DFT results

BiSnCl₅ (P1̄) by r2SCAN+rVV10 => formation energy -1.23 eV atom⁻¹
Ti₃S₄F (P2₁/c) by r2SCAN+rVV10 => formation energy -1.89 eV atom⁻¹
BiCu₃O₄ (Pbcm) by r2SCAN+rVV10 => formation energy -0.81 eV atom⁻¹
ZrCo₂Rh₅ (P4/mmm) by r²SCAN => formation energy -0.32 eV atom⁻¹
Nb₂SiO₇ (P1̄) by r²SCAN => formation energy -2.91 eV atom⁻¹
CaBi₂TeSe₃ (Pm) by r²SCAN => formation energy -0.89 eV atom⁻¹
MgAuAs (Pnma) by r²SCAN => formation energy -0.35 eV atom⁻¹
Ba₂Ag₂PbBi₂Mg₂Te₆ (R3̄m) by r2SCAN+rVV10 => formation energy -0.86 eV atom⁻¹
RbAgFeF₆ (P4̄2₁m) by r2SCAN+U => formation energy -2.30 eV atom⁻¹
LuGaO (C2/c) by r²SCAN => formation energy -2.30 eV atom⁻¹
GeS₃ (P3̄m1) by r2SCAN+rVV10 => formation energy -0.15 eV atom⁻¹
Cu₂GeSb₂S₆ (C2) by optB86b-vdW => formation energy -0.27 eV atom⁻¹
In₂Ge₃N₄ (P2₁/m) by r²SCAN => formation energy -0.09 eV atom⁻¹
FeAl (P4/mmm) by r2SCAN+rVV10 => formation energy -0.19 eV atom⁻¹; vs measured: FeAl (Pm-3m): formation enthalpy -50 kJ/mol (thermochemical measurement)
GeTa₂Te₆ (R3̄m) by r2SCAN+rVV10 => formation energy -0.23 eV atom⁻¹
Pd₃TiO₅ (Cmmm) by HSE06 => formation energy -1.30 eV atom⁻¹
TiTaB2N (P3m1) by GGA-PBEsol => formation energy -1.17 eV atom⁻¹
Bi₃ZrIr₄O₁₄ (R3̄m) by GGA-PBEsol => formation energy -1.33 eV atom⁻¹
CuO (P42/mmc) by r2SCAN+U+rVV10 => formation energy -0.81 eV atom⁻¹; vs measured: CuO (tenorite, C2/c): formation enthalpy -165.3 kJ/mol (298 K)
Sr₂YSnN₃ (Pnma) by r²SCAN => formation energy -1.00 eV atom⁻¹
Ti₂NbSb (P4₂/mmc) by r²SCAN => formation energy -0.39 eV atom⁻¹
BaMn₃S₄ (P2₁/m) by r²SCAN => formation energy -1.35 eV atom⁻¹
RhInSb₂ (C2/c) by r2SCAN+rVV10 => formation energy -0.36 eV atom⁻¹
TiCr₂Ir₃ (I4₁/amd) by r²SCAN => formation energy -0.40 eV atom⁻¹
HfZrPd₆ (R3̄m) by r²SCAN => formation energy -0.85 eV atom⁻¹
NiZrSe₅ (Cmcm) by r2SCAN+rVV10 => formation energy -0.71 eV atom⁻¹
SrSn3Se4 (Pm-3m) by r2SCAN+rVV10 => formation energy -0.92 eV atom⁻¹
Ti₂GaN (P6₃/mmc) by r²SCAN => formation energy -1.33 eV atom⁻¹
BaMgAsF (P6₃mc) by r2SCAN+rVV10 => formation energy -2.29 eV atom⁻¹
Ba₃Mn₂As₂Te₂ (I4/mmm) by HSE06 => formation energy -1.38 eV atom⁻¹
Ni2Pd3Ag (P4/mmm) by r²SCAN => formation energy 0.01 eV atom⁻¹
cobalt(II) oxide (CoO) (P6₃/mmc) by r2SCAN+U => formation energy -1.15 eV atom⁻¹; vs measured: CoO (cubic, Fm-3m): formation enthalpy -239.3 kJ/mol (298 K)